Computed values

Sr2YTaF12 [C222] by PBEsol (remark: doubtful) → effective mass of electrons 8.24 m_e
GaSc6YN8 [C2/m] by PBE → average of the 6 shortest interatomic distances from the Ga site 2.248 Å
SnAgNi2 [Fm-3m], +2.4% biaxial strain in the (111) plane by PBE → a-axis length 6.259 Å, crystallographic density D_x 9.326 g/cm³, average nearest-neighbour interatomic distance 2.628 Å, shortest Sn–neighbor distance in the first coordination shell 2.618 Å, longest Sn–neighbour distance in the first coordination sphere 2.741 Å, ε_⊥ (normal to the (111) plane) -1.590 %
Mg5CdTe6 [C2] by LDA → θ_D^el 250.5 K
SnTiBa2O6 [Pmm2], -0.5% biaxial strain in the (010) plane by PBE → total energy per atom referenced to zero strain 0.619 meV/atom, mean in-plane normal stress in the tension-positive convention -1.200 GPa
14H-SiC [P3m1], -0.8% biaxial strain in the (0001) plane by MACE-MPA-0 (machine-learned potential) → volume 10 Å3/atom; vs experimental value: unstrained SiC (P3m1): volume = 10.35 Å³/atom (diffraction)
InGa5N6 [R3] by GFN1-xTB (tight binding) → volume 14 Å3/atom
tantala [Pmmn] by PBE → volume 14 Å3/atom; vs experimental value: Ta2O5 (Pmmm): volume = 12.73 Å³/atom (diffraction)
sperrylite (platinum diarsenide) by rev-vdW-DF2 → volume 19 Å3/atom; vs experimental value: volume = 17.71 Å³/atom (diffraction)
lead tetrafluoride, 2D sheet by PBE → minimum optical phonon frequency ω_min at the Γ point (imaginary modes negative) 91.39 cm-1
β-silicon nitride [P63/m], started as P63/m by LDA (remark: doubtful: it includes the strain energy of another functional's geometry) → total-energy difference E − E_I-43d -77.16 meV/atom
Gd2SbO2 [I4/mmm] by PBEsol → ΔH_f -2.8 eV per atom
Al2Co6NbHfTa2 [P3m1] by MACE-MPA-0 (machine-learned potential) → ΔH_f -0.4 eV per atom
Mg3S2Se [P31m] by LDA → orientationally averaged effective hole mass (harmonic average) 0.597 m_e
fcc Ir [Fm-3m] by PBE → crystallographic density D_x 22.04 g/cm³, average nearest-neighbour interatomic distance 2.736 Å, a-axis length 3.869 Å, average of the 12 shortest interatomic distances from the Ir site 2.736 Å; vs experimental value: density = 22.5 g/cm³ (fcc, 293 K), a = 3.84 Å (fcc, 298 K)
simple cubic Bi [Pm-3m] by PBEsol → volume 33 Å3/atom; vs experimental value: Bi (R-3m): volume = 34.99 Å³/atom (4 K, diffraction)
HgCuLiI4 [P222] by HSEsol → calculated band gap E_g 1.8 eV
orthorhombic platinum silicide [Pnma], -1.5% biaxial strain in the (001) plane by PBE → volume 15 Å3/atom; vs experimental value: unstrained PtSi (Pnma): volume = 14.79 Å³/atom (diffraction)
MoWSe3Te [P3m1], -2.25% uniaxial strain along [1-100] by HSE06@PBE → calculated lowest direct bandgap 1.726 eV
LaYSc2O6 [Cm], +1.5% uniaxial strain along [100] by r²SCAN → a-axis length 13.67 Å, b 3.490 Å, cell parameter along the c axis 6.378 Å, crystallographic density D_x 5.112 g/cm³, average nearest-neighbour interatomic distance 2.106 Å, shortest Y–neighbor distance in the first coordination shell 2.222 Å
Mo2V2O11 [R-3m], -1% uniaxial strain along [0001] by PBE+D3(BJ) (remark: doubtful) → orientationally averaged effective hole mass (harmonic average) 2.111 m_e
Sn2HfSiO8 [Cmmm], +3% biaxial strain in the (001) plane, other dimensions held by PBE → effective mass of electrons 0.24 m_e
monoclinic barium bismuthate [C2/m], +4.5% shear strain between [010] and [001] by SevenNet-0 (machine-learned potential) → total energy per atom referenced to zero strain 5.212 meV/atom, stress in shear 2.148 GPa
moganite (SiO2) [C2/c] by non-SCC DFTB (tight binding) → volume 13 Å3/atom; vs experimental value: volume = 12.67 Å³/atom (298 K, diffraction)
PtSSe, sheet by HSE06@PBE → calculated lowest direct bandgap 2.408 eV
Y2Sb4Te9, sheet, on the lattice of Bi2Sb4Te9 by HSEsol → calculated band gap E_g 1.4 eV
tetragonal rutile vanadium dioxide, -3.6% uniaxial strain along [001] by PBEsol → N(E) within ~0.2 eV of E_F 0.568 states/eV per atom, spin polarisation in the vicinity of the Fermi level 62.11 %, maximum local spin moment 0.801 Bohr magnetons, total energy per atom referenced to zero strain 14.33 meV/atom, uniaxial stress (tension positive) -12.17 GPa
Al5GaAs6 [Cm], -1% uniaxial strain along [100] by PET-OMAD-S (machine-learned potential) → volume 23 Å3/atom
Hf2CaSrO6 [Imm2] by LDA → orientationally averaged electronic relative permittivity ε_r,∞ 4.449, n_∞ (orientational average) 2.109
WTiGe [P-62m], -1% biaxial strain in the (11-20) plane by MACE-MPA-0 (machine-learned potential) → total energy per atom referenced to zero strain 2.879 meV/atom, mean in-plane normal stress in the tension-positive convention -2.965 GPa
ε-indium monoselenide, -1.6% biaxial strain in the (0001) plane by PET-OMAD-S+D3(BJ) (machine-learned potential) → total energy per atom referenced to zero strain 3.739 meV/atom, mean in-plane normal stress in the tension-positive convention -1.394 GPa
lead(II) sulfide, 2D sheet by LDA → minimum optical phonon frequency ω_min at the Γ point (imaginary modes negative) 39.27 cm-1